Calculated properties

According to PBE+D3(BJ), Mo1 Re1 S8 W2 [P-6m2] (biaxial ε_∥ = -2%, (0001) plane) has a strain normal to the (0001) plane of 1.194 %.
According to GGA-PBE, C2 Si1 Ta1 [P3m1] (P3m1 chemical order, 12% hetero-pairs) has a formation energy of -0.06 eV/atom.
According to r2SCAN meta-GGA, Hf1 N6 Nb5 [C2/m] has a density of states within about 0.4 eV of the Fermi level of 0.344 states/eV per atom.
At the GGA-PBE level, VNbC2 [P4/mmm] shows a density of states within about 0.2 eV of the Fermi level of 0.529 states/eV per atom, a mean Fermi velocity of 4.982 10⁵ m/s, a shear modulus (Hill average) of 203.0 GPa, a Young's modulus (Hill average) of 495.7 GPa, an elastic constant C11 of 561.2 GPa and an elastic constant C12 of 209.7 GPa.
At the r2SCAN meta-GGA level, Fe2 Mn1 [Fmmm] shows a density of states within about 0.2 eV of the Fermi level of 0.773 states/eV per atom, a mean Fermi velocity of 3.644 10⁵ m/s, a spin polarisation near the Fermi level of 47.71 % and a largest spin moment on one atom of 2.432 μB.
According to r2SCAN meta-GGA, iron orthoniobate [Cmmm] (remark: doubtful) has a mean electron effective mass of 2.49 m_e.
At the GGA-PBE level, a sheet of Ge1 Hg1 Se2 (remark: doubtful) shows an ionization energy of 5.38 eV.
According to GGA-PBE, Ba2 O6 Sn1 Zr1 [P4/mmm] (biaxial ε_∥ = -1.2%, (001) plane) (remark: doubtful) has a hole mass (harmonic mean over directions) of 1.406 m_e and an energy relative to the unstrained cell of 4.171 meV/atom.
According to HSE06@PBE, a sheet of S1 Se1 Sn1 (in-plane uniaxial ε = +2.25%, ⊥ shortest lattice translation) has a calculated smallest direct gap of 1.634 eV.
According to GGA-PBEsol, C2 Si1 Ti1 [P3m1] (biaxial ε_∥ = +1.6%, (0001) plane) has a lattice constant a of 3.255 Å, a lattice constant c of 20.52 Å, a density of 3.528 g/cm³, a mean distance to the nearest neighbour of 1.928 Å, a shortest distance from Ti to its first shell of neighbours of 1.978 Å and a longest distance from Ti to its first shell of neighbours of 2.090 Å.
At the GGA-PBEsol level, Al3 Co1 [Pm-3m] (uniaxial strain ∥ [111]: +2.4%) shows a lowest optical phonon at the zone centre (negative if imaginary) of 112.1 cm⁻¹.
According to GGA-PBEsol, Mo1 N4 Zn3 [Pm] has a volume of 12.3 Å³/atom. In experiments on Mo1 N4 Zn3 (Pmn21), the volume is 12.33 Å³/atom (295 K, diffraction).